formula & symmetry & case & method & remark & result & experiment \\
\hline
SrMg₂As₂ & I4/mmm, tetragonal & - & PET-MAD-S 1.6 (machine-learned potential) & - & ΔEf -1.04 eV/atom & - \\
Ta₂NiIrP₂ & P2₁/m, monoclinic & 4/4 superlattice & DFT-r2SCAN & - & ΔEf -0.72 eV/atom & - \\
BaSrCaIn2Sb4 & Cm & 1 + 1 superlattice & MACE-MPA-0 (machine-learned potential) & - & mean atomic volume 33.8 Å³ per atom & - \\
Co2ZrSiGe & Cmme & 2 + 2 superlattice & MACE-MPA-0 (machine-learned potential) & - & mean atomic volume 14.1 Å³ per atom & - \\
NbCo₂ & Fd3̄m, cubic & - & DFT-PBEsol & - & ΔEf -0.20 eV/atom & formation enthalpy = -13.7 kcal/mol (298 K) \\
Ga₂B₂N₃Sb & R3m, rhombohedral & - & r2SCAN+rVV10 & - & mean atomic volume 11.6 Å³ per atom & - \\
alpha-CuInSe₂ & - & - & DFT-PBEsol & - & ΔEf -0.41 eV/atom & formation enthalpy = -200 kJ/mol \\
Ta₆AgAu & P4/mmm, tetragonal & 1/1 superlattice & EAM (force field) & - & mean atomic volume 18.3 Å³ per atom & - \\
AgNi & Cmmm, orthorhombic & - & DFT-PBEsol & - & ΔEf 0.18 eV/atom & - \\
SnZnS₂ & - & ultrathin sheet & DFT-HSE06 & doubtful & E_vac − E_CBM 3.04 eV & - \\
MnSnNi6 & P4/mmm & 1 + 1 superlattice & MS-PBEl & - & magnetic moment 0.78 μB per atom & - \\
ordered Hf₂AuAl₀.₅In₀.₅ & P4/mmm, tetragonal & 1/1 superlattice & DFT-HSE06 & - & N(E) within ~0.4 eV of EF 0.648 states/eV per atom & - \\
Nb₂Co & I4/mcm, tetragonal & - & PET-OMat-S (machine-learned potential) & - & ΔEf -0.15 eV/atom & - \\
ordered Cs₁.₅Rb₀.₅KAs & P3m1, trigonal & - & DFT-HSE06 & - & computed band gap 0.55 eV & - \\
CoInSn & P4/mbm & 1 + 1 superlattice & HISS & - & N(E) within ~0.4 eV of EF 0.368 states/eV per atom & - \\
Ta₄VW & Pmmm, orthorhombic & 1/1 superlattice & DFT-PBEsol & - & N(E) within ~0.4 eV of EF 1.219 states/eV per atom & - \\
rock-salt ZrC & Fm-3m & - & HSE03 & - & mean atomic volume 12.9 Å³ per atom & volume = 12.98 Å³/atom (298 K, diffraction) \\
ordered Mg₀.₇₅Zn₀.₂₅Se₀.₂₅S₀.₂₅Te₀.₅ & Pmm2, orthorhombic & 1/1 superlattice & DFT (LDA) & - & direction-averaged hole mass mh (harmonic mean) 0.574 m_0 & - \\
rock-salt TaC & Fm-3m & - & DFT-r2SCAN & - & N(E) within ~0.4 eV of EF 0.301 states/eV per atom; G_VRH 231.5 GPa; Young's modulus E in the Hill approximation 566.4 GPa; elastic stiffness c11 745.5 GPa; elastic stiffness c12 138.8 GPa; elastic stiffness c44 193.0 GPa & shear modulus = 220 GPa (B1, 300 K), Young's modulus = 560 GPa, C11 = 595 GPa (B1, single crystal, ultrasonics), C12 = 150 GPa (B1, single crystal, neutron data), C44 = 153 GPa (B1, single crystal, ultrasonics) \\
Fe₃Al & Pm3̄n, cubic & - & optPBE-vdW & - & N(E) within ~0.4 eV of EF 0.751 states/eV per atom; spin polarization ratio near the Fermi energy -12.74 %; maximum local spin moment 2.196 μ_B; E_MCA (positive: easy axis, negative: easy plane) 0.000 meV atom⁻¹; Ku 0.000 MJ/m³; atomic orbital magnetic moment (most magnetic element) 0.057 μ_B & Fe3Al (Fe3Al-type ordered, Fm-3m): magnetic anisotropy constant = -0.019 MJ/m³ (80 K, K1, annealed, ordered); Fe3Al (phase not stated): ordered moment = 1.46 μB (for Fe, Fe_A site, simple-cubic sublattice, neutron diffraction) \\
Sc2CoNiZn2 & Pmma & 2 + 2 superlattice & WC & doubtful: it includes the strain energy of another functional's geometry & ΔEf -0.42 eV/atom & - \\
TiNiPt2AlGa & Pmm2 & 2 + 2 superlattice & r2SCAN+rVV10 & - & N(E) within ~0.4 eV of EF 0.634 states/eV per atom & - \\
TaPtSe₄ & P3̄m1, trigonal & 2/2 superlattice & HSE06+D3(BJ) & - & computed band gap 0.00 eV & - \\
Sc4AuCuAgCd & R3m & 1 + 1 superlattice & HSE12s & - & mean atomic volume 20.0 Å³ per atom & - \\